DFT results

formula  space group  case  method  remark  result  measured
LiNbIrAl  F-43m  -  HSE06 hybrid DFT  -  calculated band gap 0.67 eV  -
MoAg7  I4/mmm  -  HISS  not the ground state  net spin moment 0.00 μ_B/atom  -
Ga5N2P2As  Imm2  ε_[010] = +1%, uniaxial  MACE-MPA-0 (machine-learned potential)  -  V/N 17.4 A^3/atom  -
PtHg8  I4/mmm  -  GGA-PBEsol  -  density of states within about 0.2 eV of the Fermi energy 0.413 states/eV per atom  -
NiSeS  P213  -  PET-OMat-S (machine-learned potential)  -  V/N 16.1 A^3/atom  -
Mn2Nb2Cr3Ru  Pmmm  -  GGA-PBEsol  doubtful  polycrystalline longitudinal sound velocity 6.134 km/s; S-wave velocity of the polycrystalline material 3.417 km/s; Debye temperature from elastic constants 478.5 K  -
Sb2AlPAs2  P3m1  P = 3 GPa  DFT-LDA  -  density of states within about 0.4 eV of the Fermi energy 0.246 states/eV per atom  -
HfZrIr2Co2In2  P-4m2  -  GGA-PBEsol  -  a 4.484 Å; c-axis lattice parameter 6.355 Å; mass density 13.02 g cm⁻³; average nearest-neighbor distance 2.744 Å  -
Mo2AlN  P63/mmc  ε_biax = -1% in the (11-20) plane  r2SCAN meta-GGA  -  a 2.823 Å; c-axis lattice parameter 14.52 Å; mass density 7.627 g cm⁻³; average nearest-neighbor distance 2.299 Å; shortest N nearest-neighbour distance 2.148 Å; longest N bond length in the first coordination shell 2.172 Å  -
Ba3Nb2TiO9  P-3m1  -  SevenNet-0 (machine-learned potential)  -  V/N 14.0 A^3/atom  -
CaB2O3F2  P31m  keeping the SrB2O3F2 lattice  GGA-PBEsol  -  elastic stiffness coefficient c44 -29.66 GPa  -
SmSF  P4/nmm  P = 16 GPa  GGA-PBEsol  -  a 3.690 Å; c-axis lattice parameter 6.556 Å; mass density 7.494 g cm⁻³; average nearest-neighbor distance 2.490 Å; shortest Sm nearest-neighbour distance 2.381 Å; longest Sm bond length in the first coordination shell 2.381 Å  SmSF (P4/nmm) at ambient pressure: a = 3.876 Å (powder X-ray diffraction); SmSF (tetragonal PbFCl type, P4/nmm) at ambient pressure: density 6.49 g/cm³ (X-ray density)
C4H12Br4CuN2  C2/c  at 9 GPa  PBEsol+D3(BJ)  -  largest on-site spin moment 0.397 Bohr magnetons  -
Pd2CoSn4  C2/m  ε_biax = -3% in the (001) plane  GGA-PBEsol  -  density of states within about 0.2 eV of the Fermi energy 0.419 states/eV per atom; E(ε) − E(0) 15.87 meV/atom; ⟨σ_∥⟩ (tension positive) -4.739 GPa  -
brookite TiO2  Pbca  +4.5% shear strain between [010] and [001]  GGA-PBEsol  -  average electron effective mass 1.79 m_0  unstrained TiO2 (anatase, I41/amd): electron mass 1 m_e (approximate)
C3F3BrN2S3  P21/m  on the lattice of C3H3BrN2S3  DFT-LDA  -  average electron effective mass 2.83 m_0  -